Simulation summary

* TiZrVTe6 in No. 8, ε_biax = +0.8% in the (001) plane: r2SCAN+rVV10 magnetization M 0.20 μ_B/atom
* SrInCuS2Se in No. 63: PBEsol conduction-band effective mass 0.15 m0
* Nb2CoZn in P4/mmm: rMS-RPBEl V/N 14.8 Å3/atom
* SiH4 in C2/c, at 4 GPa: rev-vdW-DF2 calculated smallest valence-to-conduction band gap at the same k-point 5.387 eV
* TaPt2S3Se3 in No. 8, ε_biax = +2.4% in the (100) plane: rev-vdW-DF2 calculated band gap 0.00 eV
* Pt9AuSn2 in No. 123, ε_biax = +3% in the (001) plane: PBEsol (remark: doubtful) energy relative to the unstrained structure 14.44 meV atom⁻¹
* Si5Ge6C in Pm, at 1.5 GPa: r²SCAN calculated band gap 0.00 eV
* Ti3TaIn2C2 in No. 156: PET-MAD-S 1.6 (machine-learned potential) V/N 15.1 Å3/atom
* NiAgCu5 in No. 160, ε_biax = +2% in the (0001) plane: LDA near-Fermi-level density of states (DOS, window half-width ≈ 0.2 eV) 0.449 states/eV per atom
* Mg4RhPd2Ag in No. 166: r2SCAN+rVV10 near-Fermi-level density of states (DOS, window half-width ≈ 0.2 eV) 0.402 states/eV per atom
* Pt2SbN3 in No. 4: PET-MAD-S 1.6 (machine-learned potential) (remark: doubtful: it relaxed to a cell whose proportions differ from the given one's by over 8%) V/N 15.1 Å3/atom
* AlGaV2O8 in No. 8: PBEsol (remark: doubtful: two programs disagree under PBEsol) hole effective mass m_h* harmonically averaged over directions 2.760 m0
* Mn2Fe3Ni5 in No. 123: PBEsol minimum optical phonon frequency ω_min at the Γ point (imaginary modes negative) 74.19 cm^-1
* LiSr2AuO4 in No. 123: WC conduction-band effective mass 1.03 m0
* CuBiW2O8 in P1, at 5 GPa: GW (G0W0@r2SCAN) calculated smallest valence-to-conduction band gap at the same k-point 1.765 eV [lab value: CuBiW2O8 (P1) at ambient pressure: smallest direct gap = 1.91 eV (powder, UV-visible absorption)]
* FeAlGe in P4/nmm: r²SCAN V/N 14.1 Å3/atom